Calculations on tetragonal TiV2Cr (P4/mmm) with mBEEF (remark: doubtful: it includes the strain energy of another functional's geometry) yield a formation energy of 0.09 eV per atom.
With DFT-r2SCAN, we obtain for neutral hydrogen in an interstitial position (H_i) in monoclinic InGa2Al3Sb6 (Cm) (supercell size: 36 atoms) a calculated widest gap near the Fermi level of 0.585 eV and a calculated gap between filled and empty levels of 0.000 eV.
Calculations on the (001) surface of LaScO3 (P21/m) (6.4 Å film) with DFT-HSE06 yield a calculated smallest direct gap of 4.621 eV. In the lab, bulk LaScO3 (Pnma) shows a band gap of 6.0 eV (onset of optical conductivity).
Calculations on HfMoN2 (P-6m2) with DFT-HSE06 yield a density of states within about 0.4 eV of the Fermi level of 0.331 states/eV per atom.
With DFT (LDA), we obtain for palladium incorporated on the gold sublattice (Pd_Au) in trigonal Au2Zn3 (P-3m1) (substitution level 1/18) (remark: doubtful: it includes the strain energy of another functional's geometry) a substitution energy of -0.72 eV.
With PET-MAD-S 1.6 (machine-learned potential), we obtain for a neutral hafnium vacancy (V_Hf) (site 1 of 7) in monoclinic Hf7TaC6N2 (Cm) (48-atom simulation cell, with respect to the elemental phases) a formation energy of 5.67 eV.
Calculations on a tetragonal BaRhGe3(100) slab (I4mm) (4.5 Å thick film) with DFT-HSE06 (remark: doubtful: it includes the strain energy of another functional's geometry) yield a surface energy of 0.85 J/m².
Calculations on a tetragonal LiYF4(001) slab (I4_1/a) (10.7 Å thick film) with r2SCAN+rVV10 yield an ionization energy of 9.22 eV.